monoclinic PbZn5S4Te2 in Cm by r2SCAN -> calculated direct band gap 1.741 eV
bromellite (BeO) by r2SCAN -> calculated density 3.019 g/cm³, average nearest-neighbor distance ⟨dNN⟩ 1.645 angstrom, unit-cell edge length a 2.694 angstrom, unit-cell edge length c 4.376 angstrom, shortest distance between beryllium and a neighbouring atom 1.645 angstrom; vs experiment: density 3 g/cm³ (alpha, hexagonal), a = 2.698, c = 4.377 Å (bromellite (zincite type), 299 K, X-ray diffraction)
tetragonal B2PAs in P-4m2 by r²SCAN+D3(BJ)-ATM -> static dielectric constant κ 9.1
Sc6WO12 in R-3 by r2SCAN (remark: without LO-TO splitting) -> highest optical phonon frequency at Γ 840 cm^-1
monoclinic CsKIn2O2 in Cm by HSE06 -> lowest optical-branch frequency at the BZ center (negative for an imaginary mode) 49.69 cm^-1
triclinic CuC2NH2Br in P-1, under biaxial strain of -2.4% in the (010) plane by DSH+SOC -> calculated direct band gap 3.803 eV
orthorhombic ordered Mg0.5Zn0.5O in Cmmm, under biaxial strain of +0.5% in the (001) plane by PBEsol on HSE06 bands with spin–orbit coupling -> isotropic average of the electron mobility at T = 300 K 268.6 cm²/Vs, electron mobility μn (avg. in strained plane, T = 300 K) 260.5 cm²/Vs, out-of-plane component of the electron mobility μn under in-plane strain (300 K) 284.7 cm²/Vs
tetragonal Ca4BiTe2I in I4/mmm by r²SCAN+D4+SOC -> calculated E_gap 0.97 eV
rhombohedral LiAlS2 in R-3m by HSE06 -> calculated E_gap 3.50 eV
orthorhombic Ag2HgGeSe2Te2 in Fmm2, keeping the Ag2HgSnSe2Te2 lattice by HISS -> calculated E_gap 0.49 eV
Al8Ge in I4/mmm by AM05 (remark: doubtful: it includes the strain energy of another functional's geometry) -> ΔEf 0.03 eV/atom
tetragonal Al3B2As5 in I-4m2 by r2SCAN -> calculated E_gap 0.85 eV
trigonal Hf2ZrS2Se4 in P3m1 by MS1 -> harmonic mean of the directional hole effective masses 0.284 m0
tetragonal LuScV2O8 in I-4m2 by HISS -> calculated E_gap 5.21 eV
tetragonal Ta2NbPt in P4/mmm by LDA+SOC -> density of states within about 0.2 eV of the Fermi energy 0.906 states/eV per atom, avg. Fermi velocity vF 3.319 10⁵ m/s
monoclinic NaHSe in P2_1/m by PET-OMAD-S (machine-learned potential) -> Hill-averaged shear modulus GH 5.92 GPa, Hill Young's modulus EH 16.17 GPa, Poisson's ratio from the Hill-averaged bulk and shear moduli 0.367, isotropic aggregate VP 3.043 km s⁻¹, aggregate shear-wave velocity VS 1.395 km s⁻¹, Debye temperature from elastic constants 176.2 K
orthorhombic H2HgNCl in Pmma, [010] axis strained uniaxially by +0.5% by HSE06+D3 -> atomic volume 15.1 Å³/atom
Mg2CuAu4 in I4/mmm by TM -> ΔEf -0.23 eV/atom
tetragonal CaZrPd2 in P4/mmm by PBEsol+DMFT -> largest screened d-shell local moment in the paramagnetic phase 0.017 μB, maximum short-time (τ = 0) d-shell moment 0.696 μB, quasiparticle mass enhancement factor m*/mb 1.005
hexagonal BaZnSi in P-6m2 by PBEsol (remark: doubtful) -> ab-plane electron-phonon resistivity at 300 K 90.09 μΩ-cm, phonon-limited resistivity along the c axis at 300 K 435.2 μΩ-cm, electron-phonon coupling strength λ 0.377, electronic mean free path ℓ at 300 K 8.503 nm
monoclinic Mg8SeSTe6 in Pm, [010] axis strained uniaxially by -2% by HSE06 -> lowest optical-branch frequency at the BZ center (negative for an imaginary mode) 41.59 cm^-1
fcc Ir in Fm-3m by LDA -> density of states within about 0.2 eV of the Fermi energy 0.935 states/eV per atom, avg. Fermi velocity vF 7.777 10⁵ m/s, ħω_p (directional average) 10.66 eV, product of resistivity and electron mean free path, averaged over directions 3.686 10⁻¹⁶ Ω m²; vs experiment: Ir (Fm-3m): product of resistivity and mean free path 3.8 10⁻¹⁶ Ω m² (film, 295 K, by Fuchs' model, Fuchs-Sondheimer fit of resistivity against thickness)
MgO in Fm-3m, -0.8% uniaxial strain along [110] by PET-OMAD-S (machine-learned potential) -> E(ε) − E(0) 0.602 meV atom⁻¹, σ (uniaxial, tension positive) -2.604 GPa
pyrite-type GeN2 in Pa-3, +0.5% biaxial strain in the (001) plane by PBEsol -> lowest optical-branch frequency at the BZ center (negative for an imaginary mode) 214.6 cm^-1, ε∞ (isotropic average) 7.524, directionally averaged long-wavelength refractive index 2.743
Li3Lu2ScPt3Sn3 in Imm2 by r2SCAN (remark: without LO-TO splitting) -> highest optical phonon frequency at Γ 366 cm^-1
cubic HfTi3CN3 in Pm-3m by BEEF-vdW -> ΔEf -1.49 eV/atom
LaLuCu2O2Se2 in P4mm, on the lattice of LaLuCu2O2Te2 by r²SCAN+D3(BJ)-ATM (remark: without LO-TO splitting) -> highest optical phonon frequency at Γ 453 cm^-1
orthorhombic NbTaV in Imma by r2SCAN (remark: without LO-TO splitting) -> highest optical phonon frequency at Γ 330 cm^-1
tetragonal LaCdAsO in P4/nmm by PBEsol (remark: without LO-TO splitting) -> highest optical phonon frequency at Γ 390 cm^-1
orthorhombic VRh in Cmmm by r2SCAN -> electron-phonon coupling strength λ 0.242, electronic mean free path ℓ at 300 K 11.08 nm
trigonal InAlBAs3 in P3m1 by MACE-MPA-0 (machine-learned potential) -> bulk modulus B 69 GPa
tetragonal GdOs2Si2 in I4/mmm by LDA -> density of states within about 0.4 eV of the Fermi energy 0.628 states/eV per atom, maximum spin magnetic moment on a single atom 6.906 μB